Calculated properties

Calculations on CoAg3 in Pm-3m with EAM (force field) yield a cell volume per atom of 15.6 Å³/atom.

Calculations on Ba2TlSbO6 in Fm-3m, cubic ((001) plane strained biaxially by -3%) with HSE06 yield a cell volume per atom of 14.3 Å³/atom.

With PET-OMat-S (machine-learned potential), we obtain for FeCoSi in P3m1, trigonal ((11-20) plane strained biaxially by +1%) a cell volume per atom of 11.1 Å³/atom.

With HSE06+D3, we obtain for C10H6S2 in P-1, triclinic (at p = 0.5 GPa) a cell volume per atom of 11.1 Å³/atom. In the lab, C10H6S2 (P-1) at ambient pressure shows a volume of 11.80 Å³/atom (298 K, diffraction).

Calculations on TiPSe in Immm with PET-OMat-S (machine-learned potential) yield a cell volume per atom of 16.8 Å³/atom.

With rev-vdW-DF2, we obtain for TiPtS4 in P2/m, monoclinic a cell volume per atom of 18.9 Å³/atom.

With rev-vdW-DF2, we obtain for AsNS2F6 in C2/m, monoclinic (at p = 8 GPa) a cell volume per atom of 12.4 Å³/atom.

Calculations on Pb2Ti4O9F2 in C2/m, monoclinic ((010) plane strained biaxially by -1%) with PET-OMat-S (machine-learned potential) yield a cell volume per atom of 12.7 Å³/atom.

With r²SCAN, we obtain for Ge2CdBi2 in I4/mmm, tetragonal a cell volume per atom of 25.5 Å³/atom.

With r²SCAN, we obtain for ReFeRhGe in F-43m, cubic (remark: doubtful) a cell volume per atom of 13.7 Å³/atom.

With PET-OMAD-S (machine-learned potential), we obtain for beta-mercuric sulfide in F-43m, cubic a cell volume per atom of 25.3 Å³/atom. Experimentally, HgS (F-43m) has a volume of 25.05 Å³/atom (diffraction).

Calculations on GaInO3 in P2/m with GGA-PBEsol yield a cell volume per atom of 17.8 Å³/atom. As measured, GaInO3 (P63/mmc) has a volume of 11.42 Å³/atom (diffraction).

Calculations on Ge5S2SeTe2 in I4mm, tetragonal with LDA yield a cell volume per atom of 22.9 Å³/atom.

Calculations on Ca5Bi2O2 in P4/mmm, tetragonal ((001) plane strained biaxially by +2.4%) with PBEsol+D3 yield a cell volume per atom of 23.9 Å³/atom.

With LDA, we obtain for lithia in P4_2/mnm, tetragonal a cell volume per atom of 9.2 Å³/atom. In experiments on Li2O (Fm-3m), the volume is 8.23 Å³/atom (diffraction).

With r²SCAN, we obtain for Ta2Pt9Ni in P4/mmm, tetragonal (remark: doubtful) a cell volume per atom of 15.2 Å³/atom.

Calculations on C4H10N2O2 in Pnma (-0.8% biaxial strain in the (100) plane) with HSE06+D3 yield a cell volume per atom of 9.3 Å³/atom. When unstrained C4H10N2O2 (Pnma) is measured, the volume is 10.03 Å³/atom (293 K, diffraction).

With SevenNet-0 (machine-learned potential), we obtain for Gd2S3-type Sc2O3 in Pnma a cell volume per atom of 10.5 Å³/atom. Measurements on Sc2O3 (Ia-3) find a volume of 11.89 Å³/atom (296 K, diffraction).

Calculations on Ni5Si in P-62m (+1.5% uniaxial strain along [11-20]) with r²SCAN yield a cell volume per atom of 10.4 Å³/atom.

Calculations on Ca2AgBiSe4 in P2/m, monoclinic with AM05 yield a cell volume per atom of 25.4 Å³/atom.

Calculations on Hf4WN4 in I4/m, tetragonal ((100) plane strained biaxially by +2.4%) with MACE-MPA-0 (machine-learned potential) yield a cell volume per atom of 12.8 Å³/atom.

With PET-MAD-S 1.6+D3(BJ) (machine-learned potential), we obtain for AgLi2IrH6 in P-3m1 (+1% biaxial strain in the (0001) plane) a cell volume per atom of 10.2 Å³/atom.

Calculations on CaBi2NbO6 in R3, rhombohedral with GGA-PBEsol yield a cell volume per atom of 14.1 Å³/atom.

With GGA-PBEsol, we obtain for PbSiGe6 in I-4, tetragonal ((110) plane strained biaxially by -2.25%) a cell volume per atom of 23.6 Å³/atom.